a-Ge8Sb22Te70; r2SCAN with HSE06's shift (remark: a learned potential made the glass; this method failed a lab check: Tauc gap, between like materials); computed Tauc gap 0.520 eV
C18H8S6 (P21/c); r2SCAN+rVV10 shifted to the HSE06 gap; efficiency of an ideal solar cell 0.5 μm thick by direct absorption 14.4 %
HfO2 (Pca21), Er on Hf's site, in the growth that favours it most; r2SCAN with HSE06 band edges; formation energy with Fermi level at valence band top (charge +1) 1.28 eV; formation energy with Fermi level at valence band top (charge 0) 1.76 eV; formation energy with Fermi level at valence band top (charge -1) 2.55 eV
VAlTe2O8 (P21/c), using the r2SCAN-rVV10 relaxed structure; G0W0 from PBE; computed band gap 4.45 eV; vs experiment: band gap = 2.9 eV (UV-vis diffuse reflectance)
Ta2La2SrN6 (I4/mmm); HSE06 + SOC; undoped Seebeck coefficient with scattering by density of states (600 K) -17 μV/K
BaZrN2 (P4/nmm), Zr on Ba's site, in the growth that favours it most; r2SCAN with HSE06 band edges (remark: further charges may be stable); formation energy with Fermi level in mid gap 0.68 eV
Ti4GeSe8 (R-3m); r2SCAN + SOC; magnetic anisotropy constant -0.12 MJ/m³; magnetic anisotropy energy -0.053 meV per magnetic atom
BaTe2F10 (C2/c), La on Ba's site, in the growth that favours it most; r2SCAN+rVV10 with HSE06 band edges; formation energy with Fermi level at valence band top (charge +1) -2.30 eV; formation energy with Fermi level at valence band top (charge 0) 2.27 eV; formation energy with Fermi level at valence band top (charge -1) 6.55 eV